Simulation summary

Compound & Space group & System & observed & Functional & Result \\
\hline
monoclinic LaLuTaNbO$_{8}$ & #3 & (010) biaxial strain, ε = +1% & - & AM05 & m$_{e}$* 2.80 m_e \\
tetragonal BaTiO$_{3}$ & - & - & formation enthalpy = -394.8 kcal/mol & PW91 & formation energy per atom -3.21 eV/atom \\
C15 MgCu$_{2}$ & - & (111) biaxial strain, ε = -1.5% & - & DFT-PBEsol & DOS near E$_{F}$ (about ±0.2 eV) 0.403 states/eV per atom; E$_{strain}$ 4.244 meV per atom; average in-plane stress (σ$_{xx}$ + σ$_{yy}$)/2 (tensile > 0) -3.239 GPa \\
Li2GeO3 & Cmc21 & - & a = 9.634, b = 5.481, c = 4.843 Å (diffraction, on the paper's own axes), density = 3.53 g/cm³ (294 K) & DFT-PBEsol & cell length a 9.616 Å; unit-cell parameter b 5.464 Å; c-axis lattice parameter 4.852 Å; crystallographic density D$_{x}$ 3.505 g/cm^3; mean NN distance 1.809 Å \\